{"compound": "W4Pt", "space_group": "R-3m", "system": "on the lattice of V4Pt", "method": "LDA", "mean density of states in a window of roughly ±0.2 eV centred on E_F [states/eV per atom]": 0.780}
{"compound": "K4GaBr5", "space_group": "I4", "system": "+3% biaxial strain in the (001) plane, other dimensions held", "method": "GGA-PBEsol", "wavenumber of the lowest-lying optical phonon at the Brillouin zone centre (negative if imaginary) [1/cm]": 28.56, "average ε_∞": 3.012, "directionally averaged long-wavelength refractive index": 1.736, "birefringence (n_e − n_o)": 0.031}
{"compound": "In3Ga2AlP6", "space_group": "P-4m2", "method": "GGA-PBEsol", "wavenumber of the lowest-lying optical phonon at the Brillouin zone centre (negative if imaginary) [1/cm]": 52.64}
{"compound": "Ir2In2B", "space_group": "C2/m", "method": "HSE", "volume [Å³/atom]": 15.8}
{"compound": "NiAu2Zn", "space_group": "Fm-3m", "method": "HSE", "elastic stiffness constant C44 [GPa]": 79.18, "VRH Poisson's ratio": 0.422}
{"compound": "YInGe2O7", "space_group": "C2", "system": "-1% biaxial strain in the (001) plane", "method": "PET-OMAD-S (machine-learned potential)", "E(ε) − E(0) [meV per atom]": 1.449, "half-trace of the in-plane stress tensor (compression negative) [GPa]": -1.756}
{"compound": "Zn3STe2", "space_group": "P6_3mc", "method": "r²SCAN", "electron effective mass m* [m₀]": 0.17}
{"compound": "MnPt2", "space_group": "Immm", "method": "optB86b-vdW", "remark": "not the ground state", "net magnetic moment μ [μB per atom]": 1.21}
{"compound": "Cd2Sn2S3Se", "space_group": "Cm", "method": "GGA-PBEsol", "ρ [g/cm^3]": 5.928, "⟨d_NN⟩ [Å]": 2.751, "lattice constant a [Å]": 13.16, "unit cell dimension b [Å]": 3.993, "c-axis length [Å]": 6.890, "interaxial angle β in the conventional cell [deg]": 99.55}
{"compound": "SrNaN", "space_group": "Cmcm", "method": "r²SCAN", "volume [Å³/atom]": 17.9}
{"compound": "RuPtNiSi3", "space_group": "R3m", "method": "r2SCAN+rVV10", "formation enthalpy [eV atom⁻¹]": -0.29}
{"compound": "MgHg3S4", "space_group": "P3m1", "system": "+4.5% shear strain between [1-100] and [0001]", "method": "HSE", "calculated bandgap [eV]": 0.97}
{"compound": "silver thiophosphate (Ag3PS4)", "space_group": "Pmn2_1", "system": "+1.5% biaxial strain in the (001) plane", "experiment": "unstrained Ag3PS4 (Pmn21): band gap 2.43 eV (powder, diffuse reflectance)", "method": "vdW-DF3-opt1", "calculated bandgap [eV]": 0.91}
{"compound": "Ta3TiCN3", "space_group": "Pm", "method": "GGA-PBEsol", "formation enthalpy [eV atom⁻¹]": -1.11}
{"compound": "YZrCu2Ga2", "space_group": "P-6m2", "method": "r2SCAN+SOC", "volume [Å³/atom]": 17.9}
{"compound": "NaMgBN2", "space_group": "I-4m2", "method": "GGA-PBEsol", "volume [Å³/atom]": 14.8}
{"compound": "Cu2ZnGeTe2S2", "space_group": "Fmm2", "method": "r2SCAN+SOC", "remark": "doubtful: it includes the strain energy of another functional's geometry", "formation enthalpy [eV atom⁻¹]": -0.34}
{"compound": "BaMg2Cu2", "space_group": "I4/mmm", "system": "-1.5% uniaxial strain along [001]", "method": "r2SCAN+SOC", "remark": "doubtful", "E(ε) − E(0) [meV per atom]": 0.636}
{"compound": "Sc5InYN7", "space_group": "R3m", "method": "GGA-PBEsol", "remark": "without LO-TO splitting", "ω_max(Γ) [1/cm]": 626}
{"compound": "Nb5Ga", "space_group": "Cmmm", "method": "PET-OMAD-S (machine-learned potential)", "wavenumber of the lowest-lying optical phonon at the Brillouin zone centre (negative if imaginary) [1/cm]": 92.41}
{"compound": "TiRuNiAl", "space_group": "F-43m", "method": "GGA-PBEsol", "remark": "doubtful: the average over energy may be far from the value at the Fermi level itself, and can even change the other way", "mean density of states in a window of roughly ±0.2 eV centred on E_F [states/eV per atom]": 0.734}
{"compound": "Ti4BN3", "space_group": "R-3m", "method": "r²SCAN", "formation enthalpy [eV atom⁻¹]": -1.60}
{"compound": "KLaSi2O6", "space_group": "Fm-3m", "method": "GGA-PBEsol", "wavenumber of the lowest-lying optical phonon at the Brillouin zone centre (negative if imaginary) [1/cm]": 188.4, "average ε_∞": 4.346, "orientation-averaged phonon thermal conductivity at 300 K [W m-1 K-1]": 11.56, "average κ_L at 300 K (isotopically pure) [W m-1 K-1]": 11.62, "directionally averaged long-wavelength refractive index": 2.085, "birefringence (n_e − n_o)": 0.000}
{"compound": "CoFBr", "space_group": "P2_1/m", "method": "PBEsol+DMFT", "largest persistent d-electron local moment in the paramagnet [Bohr magnetons]": 2.914, "highest instantaneous on-site magnetic moment of the d electrons [Bohr magnetons]": 2.929}
{"compound": "CsLiGeF6", "space_group": "P312", "method": "HSE", "calculated bandgap [eV]": 8.50}
{"compound": "Al3P2Bi", "space_group": "P-4m2", "system": "on the lattice of Al3P2Sb", "method": "LDA", "remark": "doubtful: the gap is so narrow that the bands may be crossed or inverted", "calculated minimum vertical band gap [eV]": 0.170}
{"compound": "CsRbNa2Se2", "space_group": "P4mm", "method": "DSH", "calculated bandgap [eV]": 3.88}
{"compound": "V2WO8", "space_group": "Cm", "method": "r²SCAN", "harmonic mean of the directional hole effective masses [m₀]": 2.141}
{"compound": "Hf5Ni3", "space_group": "P4/mmm", "method": "PET-OMat-S (machine-learned potential)", "volume [Å³/atom]": 17.5}
{"compound": "SrSiF", "space_group": "R-3m", "method": "GGA-PBEsol", "harmonic mean of the directional hole effective masses [m₀]": 1.129, "Voigt–Reuss–Hill shear modulus [GPa]": 39.96, "E_VRH [GPa]": 99.36, "VRH Poisson's ratio": 0.243, "longitudinal sound velocity v_l (polycrystalline) [km s⁻¹]": 5.566}
{"compound": "Ti4PdHg", "space_group": "P4/mmm", "method": "r²SCAN", "remark": "without LO-TO splitting", "ω_max(Γ) [1/cm]": 307}
{"compound": "cadmium cyanamide (CdCN2)", "space_group": "R-3m", "experiment": "volume 13.10 Å³/atom (diffraction)", "method": "OFR2", "volume [Å³/atom]": 13.2}